First-principles data

Calculations on a neutral O vacancy in AgTaWO6 (R3) with DFT-r2SCAN yield a total magnetic moment change ΔM upon vacancy formation of 0.00 μ_B.
In experiments on HgK (P-1), the volume is 36.73 Å³/atom (diffraction). Calculations on HgK (P-1) with DFT-r2SCAN yield a volume per atom of 37 A^3/atom.
With DFT-r2SCAN, we obtain for the (100) face of Ba6In7O16 (I-43d) (remark: on the BaO2 side of (100), nearest to O) a r²SCAN barrier height ΔE‡ for dissociating adsorbed CH4 of 0.90 eV, a r2SCAN activation energy for CH4 dissociation from the gas phase of 0.665 eV and a r2SCAN saddle-point energy for CH4 dissociation of 0.66 eV.
With DFT-r2SCAN, we obtain for Ge2MgTm2 (P4/mbm) a volume per atom of 21 A^3/atom.
With RPBE, we obtain for B3Mo (R-3m) a DFT-RPBE adsorption energy E_ads of H of -1.02 eV, a RPBE adsorption energy of OH of -1.44 eV and a ΔE_H* − ΔE_OH* from RPBE of 0.42 eV.
Calculations on H in an interstitial position in Cl9Nb2S4Tl5 (Immm) with the study of a defect (r2SCAN+rVV10, against HSE06's band edges) yield a defect formation energy E_f (EF at midgap, most favorable chemical potentials) of 1.05 eV.
With DFT-r2SCAN, we obtain for GeNi16P5 (P-1) a crystal density of 8.24 g/cm3, an energy relative to competing phases of -5 meV atom⁻¹, an atomization energy per atom of 4.77 eV per atom and a DOS at the Fermi level of 0.46 per eV per atom.
With DFT-r2SCAN, we obtain for the (210) surface of Cu8Mg4Ge4Te15Se (Cm) (remark: may be polar) a surface energy σ of 0.4 J/m^2.
With DFT-r2SCAN, we obtain for FeMo17N36 (Cm) (remark: the magnetic order is undecided) a total magnetic moment per atom of 0.0 μB/atom.
Calculations on ISSc (Pmmn) (gap: HSE06) with the Bethe-Salpeter equation (on r2SCAN's bands, from HSE06's gap) yield a first optically allowed excitonic transition energy (using the HSE06 bandgap) of 2.45 eV.
Calculations on Y6Fe2In (Immm) with DFT-r2SCAN (remark: the magnetic order is undecided) yield a site magnetic moment (max.) of 2.47 μ_B, a μ0M of 0.10 T, an absolute DOS spin polarization at EF of 21 % and a ferromagnetic stabilization energy relative to the lowest competing magnetic order of 3 meV per magnetic atom.
Calculations on the (113) face of B2MoV (Amm2) with r2SCAN+rVV10 yield a surface energy σ of 3.9 J/m^2.
Calculations on Cu8S6Sn (Pmn21) with DFT-HSE06 yield a calculated band-gap energy of 1.3 eV.
With DFT-r2SCAN, we obtain for the (120) face of Ag3AsS4 (Pmn21) (remark: perhaps lowered by a distortion) a surface energy σ of 0.2 J/m^2.
Calculations on the (110) surface of Pt7Ag (Fm-3m) with DFT-r2SCAN yield a surface energy σ of 1.8 J/m^2.
Calculations on Ag8Cd4SSe8Si4Te7 (P1) with DFT-r2SCAN yield an ion-clamped dielectric constant (r²SCAN) of 8.07.